{"formula": "Li4CaB10O16(OH)4", "sg": "Pnc2", "xc": "r²SCAN", "bulk modulus B [GPa]": 68}
{"formula": "K₂CeSc₂S₆", "sg": "C2/m", "xc": "HSE", "calculated E_gap [eV]": 2.44}
{"formula": "Ag₄Al₅", "sg": "Cm", "xc": "r²SCAN", "plasma energy [eV]": 6.62, "RMS Fermi velocity [×10⁵ m/s]": 9.72, "ρλ [×10⁻¹⁶ Ω m²]": 11.6, "minimum plasma frequency [eV]": 5.81, "largest principal plasma frequency [eV]": 7.19, "best-axis ρλ [×10⁻¹⁶ Ω m²]": 10.1}
{"formula": "Sc₆In₂B", "sg": "Fm3̄m", "xc": "r²SCAN", "reflectivity at 450 nm [%]": 45, "reflectivity at 550 nm [%]": 46, "reflectivity at 633 nm [%]": 52, "reflectivity at 650 nm [%]": 54}
{"formula": "GdMgPd", "sg": "P6̄2m", "xc": "r²SCAN", "nearest-neighbour Mg–Pd distance [angstrom]": 2.72, "nearest-neighbour Gd–Pd distance [angstrom]": 3.04}
{"formula": "SrIn₂N₂", "sg": "P6₃/mmc", "xc": "HSE", "calculated smallest valence-to-conduction band separation at the same k-point [eV]": 1.11, "calculated band gap in the presence of spin-orbit coupling [eV]": 1.11}
{"formula": "Yb₃Ag₂Al₇", "sg": "R3̄m", "xc": "r²SCAN", "nearest-neighbour Ag–Al distance [angstrom]": 2.68, "smallest aluminum–aluminum separation d_min [angstrom]": 2.71, "nearest-neighbour Yb–Ag distance [angstrom]": 3.19, "nearest-neighbour Yb–Al distance [angstrom]": 3.19}
{"formula": "Nd2As4O9", "sg": "P-1", "xc": "r²SCAN", "bulk modulus B [GPa]": 36}
{"formula": "WMoC", "sg": "P2₁/c", "xc": "r²SCAN", "mean atomic volume [Å3/atom]": 12.4}
{"formula": "LaRhTe", "sg": "P3m1", "xc": "r²SCAN", "400–700 nm absorption cross section per volume of a sphere in water in the small-particle limit [μm²/μm³]": 15, "700–1350 nm absorption cross section per volume of a sphere in water in the small-particle limit [μm²/μm³]": 2.9}
{"formula": "MgFe6P4", "sg": "P-6m2", "xc": "r²SCAN", "colour parameter L*": 75, "CIE 1976 a* coordinate": 0.00, "colour coordinate b*": 2, "colour coordinate C* (CIELAB)": 2}
{"formula": "CoPt₆Cu", "sg": "P4/mmm", "xc": "r²SCAN", "net magnetization [μB per atom]": 0.00, "lab value": "CoPt6Cu (alloy, Pm-3m): saturation moment per atom 0.35 μB (5 K, SQUID magnetization at 5 T)"}